First-principles data

When a neutral Pd interstitial in PdZrMoSe6 (Cm) (27-atom cell, from the pure elements) is calculated with rVV10, the defect formation enthalpy ΔH_f is 0.09 eV.
We ran r2SCAN meta-GGA on Cd_Ag (site 1 of 4) in Ag5Al7 (Pm, No. 6) (1 out of 10) and found that its a-axis lattice constant is 6.194 Å, its cell parameter along the b axis is 3.919 Å, its unit cell dimension c is 8.805 Å, its avg. dopant–NN distance (12 neighbors) is 2.924 Å and its ΔV/V (per-atom volumes) is 1.219 %.
When a (001) thin film of ordered LaP0.8As0.2 (slab thickness ca. 11 Å, Miller indices {110} in the underlying cubic lattice, Nd substitution at the outermost La positions) is calculated with GGA-PBEsol, the work function φ is 3.51 eV.
We ran MS1 on the (100) facet of Ga2Sn2Bi (P4/mbm, No. 127) (12.8 Å thin film) (remark: doubtful: it includes the strain energy of another functional's geometry) and found that its surface energy γ is 0.36 J/m2.
When ZrFe4Ge2 (P42/mnm, No. 136) is calculated with GGA-PBEsol, the mean atomic volume is 12.9 Å3/atom.
When V_Mn^{×} in TiMnTe4 (P-3m1, No. 164) (24-atom simulation cell, with respect to the elemental phases) is calculated with rVV10, the defect formation enthalpy ΔH_f is 1.52 eV.
We ran r2SCAN meta-GGA on the (001) facet of MgZr (P4/nmm, No. 129) (9.5 Å thin film) and found that its theoretical band gap is 0.00 eV.
When Ga6AlSb7 (Imm2, No. 44) is calculated with revM11, the theoretical widest band gap in the vicinity of the Fermi level is 4.664 eV and the theoretical ε(lowest unoccupied) − ε(highest occupied) is 4.664 eV.
When a neutral P vacancy (site 1 of 2) in In7P2As4Sb (R3m) (42-atom cell, from the pure elements) is calculated with GGA-PBEsol (remark: doubtful: it relaxed to a cell whose proportions differ from the given one's by over 8%), the defect formation enthalpy ΔH_f is 2.22 eV.
We ran PET-MAD-S 1.6 (machine-learned potential) on Li6La2Ag7Au (Pm, No. 6) and found that its bulk elastic modulus is 47 GPa.
When NbRh3 (Pm-3m) is calculated with r2SCAN meta-GGA, the a-axis lattice constant is 3.869 Å. Experimentally, NbRh3 (Pm-3m) has a = 3.865 Å (diffraction).
We ran HSE06 hybrid DFT on HfSnO4 (Pnc2, No. 30) (remark: doubtful) and found that its directional harmonic mean hole mass ⟨1/m_h*⟩⁻¹ is 2.189 m₀.
We ran PBEsol+DMFT on the (0001) facet of Cr3N2 (R-3c, No. 167) (7.1 Å thin film) and found that its largest long-lived d-shell local moment in the paramagnetic state is 0.639 μB, its instantaneous d-shell moment (maximum over sites) is 2.107 μB and its m*/m_band is 1.671.
When Ba3ZnHgP4 (Cm, No. 8) is calculated with vdW-DF-C09, the mean atomic volume is 26.0 Å3/atom.
We ran r²SCAN+SOC on the (001) facet of GaO (P41212, No. 92) (6.7 Å thin film) and found that its surface energy γ is 1.72 J/m2.
When V_Te^{×} in SnSTe (C2, No. 5) (36-atom supercell) is calculated with HSE06 hybrid DFT, the mean outward displacement of first-shell atoms from the defect site is -0.397 Å and the maximum host-atom displacement Δr_max is 0.859 Å.
When Li_Cu (next to 8 Al, 5 Cu and 1 Ir) in IrCo4Cu3Al8 (Pmm2, No. 25) (1 out of 6) is calculated with GGA-PBEsol, the energy of substitution is 0.08 eV.
When AgInSTe (Cc) is calculated with PET-OMat-S+D3(BJ) (machine-learned potential), the formation enthalpy is -0.33 eV per atom.
We ran HSE06 hybrid DFT on Au_Si in ilmenite-type ZnSiO3 (R-3, No. 148) (1 out of 8) (remark: doubtful) and found that its theoretical widest band gap in the vicinity of the Fermi level is 2.123 eV.
We ran GGA-PBEsol on the (110) facet of RhCo2Al3 (P4/mmm, No. 123) (6.1 Å thin film) and found that its density of electronic states g(E) within roughly 0.2 eV on either side of the Fermi level is 0.741 states/eV per atom.
We ran GGA-PBEsol on Al substituting for P in Ag3PSe4 (Pmn21) (1 in 4) and found that its energy of substitution is -1.09 eV.
We ran GGA-PBEsol on the (010) facet of YB2C (Pbam, No. 55) (6.8 Å thin film) and found that its work function φ is 3.33 eV.
When the (100) facet of TaVO5 (P4/n, No. 85) (13.6 Å thin film) is calculated with HSE06 hybrid DFT, the conduction band minimum below the vacuum level is 5.32 eV.
We ran r²SCAN+SOC on V_As^{×} (site 2 of 2) in ordered Ta0.25Nb0.75As0.5P0.5 (C2, No. 5) (32-atom supercell) and found that its density of electronic states g(E) within roughly 0.4 eV on either side of the Fermi level is 0.346 states/eV per atom.